DFT results

1. BaGe4O9 (barium tetragermanate) [P321], -0.8% (11-20) biaxial strain: HSE03 calculated band gap 5.0 eV
2. CdCl2 (cadmium chloride), isolated sheet: PET-MAD-S 1.6 (machine-learned potential) formation energy -1.4 eV/atom
3. CeBiTe [P4/nmm]: PBEsol volume 30 Å³/atom
4. GaS (gallium(II) sulfide) [R-3m]: HSE06+D3 calculated smallest direct gap 2.680 eV, hole mass (harmonic mean over directions) 0.520 m_e; vs expt.: GaS (3-layer polytype, R-3m): band gap 2.55 eV (film, room-temperature photoluminescence)